With r2SCAN+rVV10, we obtain for AlB2-type HfB2 a density of 11.25 g/cm³, an energy above competing phases of -277 meV/atom, a cohesive energy of 7.54 eV/atom and a states at Fermi level of 0.09 per eV per atom. In the lab, it shows a density of 11.2 g/cm³ (hexagonal, theoretical density) and a cohesive energy of 7.24 eV per atom (hexagonal, atomization energy from thermochemical data at 298 K).
Calculations on LiSn3 (space group I4/mmm) with r2SCAN+rVV10 yield a formation energy of -0.07 eV/atom.
Calculations on hexagonal ReB2 (space group P63/mmc, #194) with r2SCAN+rVV10 yield a formation energy of -0.46 eV/atom.
Calculations on beta-Ga2O3 (space group C2/m, #12) with r2SCAN yield a shear modulus of 80 GPa and a Young's modulus of 208 GPa. Experiment gives Ga2O3 (C2/m) a shear modulus of 79.9 GPa (single crystal, resonant ultrasound spectroscopy) and a Young's modulus of 261 GPa (β, single crystal, thin suspended crystal, nanomechanical resonator).
Calculations on Cu26Pb (space group Fm-3m) with r2SCAN yield a bulk modulus of 151 GPa.
With r2SCAN+rVV10, we obtain for BaGaGeH (space group P3m1) a net magnetic moment of 0.00 μB/atom.
Calculations on Ba2CuO2I (space group R-3m, #166) with r2SCAN+rVV10 yield a formation energy of -2.16 eV/atom.
Calculations on Zn16TeS15 (space group I-43m, #217) with r2SCAN yield a formation energy of -0.94 eV/atom.